At the PET-OMAD-S (machine-learned potential) level, CdPbAs2 (Amm2, No. 38) shows a G_VRH of 13.77 GPa, a Young's modulus E in the Hill approximation of 37.44 GPa, a Poisson's ratio (Hill) of 0.360, a vL (polycrystal) of 3.088 km/s, a vt (polycrystal) of 1.446 km/s and a Debye temperature from elastic wave velocities of 156.7 K.
According to EAM (force field), TiPdPb (F-43m) has a G_VRH of 9.62 GPa, a Young's modulus E in the Hill approximation of 27.90 GPa, a C11 of 114.2 GPa, a C12 of 80.61 GPa, a C44 of 6.51 GPa and a Poisson's ratio (Hill) of 0.449.
At the MACE-MPA-0 (machine-learned potential) level, Cd4HgSe5 (I-4, No. 82) shows a G_VRH of 12.71 GPa, a Young's modulus E in the Hill approximation of 34.35 GPa, a C11 of 52.11 GPa, a C12 of 29.52 GPa, a C13 of 33.97 GPa and a C33 of 47.79 GPa.
At the SevenNet-l3i5 (machine-learned potential) level, Sr2MoCdO6 (Fm-3m, No. 225) shows a G_VRH of 14.61 GPa, a Young's modulus E in the Hill approximation of 42.15 GPa, a C11 of 205.5 GPa, a C12 of 81.42 GPa, a C44 of 1.97 GPa and a Poisson's ratio (Hill) of 0.443.
According to vdW-DF2, NaCl has a G_VRH of 18.13 GPa, a Young's modulus E in the Hill approximation of 45.17 GPa, a C11 of 61.80 GPa, a C12 of 13.51 GPa and a C44 of 14.95 GPa. In experiments on it, the shear modulus is 14.6 GPa, the Young's modulus is 39.96 GPa, the C11 is 49 GPa (NaCl structure, 298 K, adiabatic), the C12 is 12.3 GPa (rock-salt, single crystal, 293 K) and the C44 is 12.6 GPa (single crystal, 298 K, adiabatic).
At the PET-MAD-S 1.6 (machine-learned potential) level, WTi2Ge2Si4 (C2/m, No. 12) shows a G_VRH of 100.6 GPa, a Young's modulus E in the Hill approximation of 242.2 GPa, a Poisson's ratio (Hill) of 0.203, a vL (polycrystal) of 6.256 km/s, a vt (polycrystal) of 3.819 km/s and a Debye temperature from elastic wave velocities of 516.5 K.
At the SevenNet-0 (machine-learned potential) level, MgNiGa5 (P4/mmm) shows a G_VRH of 9.68 GPa, a Young's modulus E in the Hill approximation of 27.64 GPa, a C11 of 89.91 GPa, a C12 of 47.72 GPa, a C13 of 54.89 GPa and a C33 of 79.28 GPa.
According to MACE-MPA-0 (machine-learned potential), ZnB2O4 (I4/m, No. 87) has a G_VRH of 35.48 GPa, a Young's modulus E in the Hill approximation of 82.87 GPa, a C11 of 108.3 GPa, a C12 of 18.78 GPa, a C13 of -36.57 GPa and a C33 of 283.6 GPa.
At the MACE-MPA-0 (machine-learned potential) level, Cd8SeTe7 (R3m) shows a G_VRH of 11.87 GPa, a Young's modulus E in the Hill approximation of 31.86 GPa, a C11 of 53.52 GPa, a C12 of 25.41 GPa, a C13 of 21.56 GPa and a C33 of 58.35 GPa.
According to DFT-r2SCAN, YLa3O6 (R-3) has a G_VRH of 50.85 GPa, a Young's modulus E in the Hill approximation of 129.9 GPa, a C11 of 212.0 GPa, a C12 of 94.88 GPa and a C13 of 53.15 GPa.
At the DFT-r2SCAN level, Ag3AuS6 (P1, No. 1) shows a G_VRH of 15.07 GPa, a Young's modulus E in the Hill approximation of 40.63 GPa, a Poisson's ratio (Hill) of 0.348, a vL (polycrystal) of 3.377 km/s, a vt (polycrystal) of 1.630 km/s and a Debye temperature from elastic wave velocities of 198.1 K.
According to PET-OMat-S (machine-learned potential), SrLaPt2P2 (P-3m1) has a G_VRH of 35.50 GPa, a Young's modulus E in the Hill approximation of 94.41 GPa, a C11 of 171.0 GPa, a C12 of 101.1 GPa, a C13 of 53.03 GPa and a C33 of 114.1 GPa.
According to PET-OMat-S (machine-learned potential), RuZrTaN2 (R3m, No. 160) has a G_VRH of 86.16 GPa, a Young's modulus E in the Hill approximation of 232.4 GPa, a C11 of 361.7 GPa, a C12 of 218.3 GPa, a C13 of 179.5 GPa and a C33 of 422.6 GPa.
According to DFT-PBEsol, CaLiGe (P63/mmc, No. 194) has a G_VRH of 33.13 GPa, a Young's modulus E in the Hill approximation of 78.46 GPa, a C11 of 104.1 GPa, a C12 of 19.41 GPa, a C13 of 18.39 GPa and a C33 of 62.26 GPa.
According to DFT-r2SCAN, CsPdO6Cl (P312) has a G_VRH of 27.61 GPa, a Young's modulus E in the Hill approximation of 72.36 GPa, a C11 of 167.8 GPa, a C12 of 74.55 GPa and a C13 of 20.10 GPa.
At the DFT-PBEsol level, CdGa2 (I4/mmm, No. 139) shows a G_VRH of 9.19 GPa, a Young's modulus E in the Hill approximation of 26.19 GPa, a C11 of 66.20 GPa, a C12 of 55.72 GPa, a C13 of 50.09 GPa and a C33 of 81.82 GPa.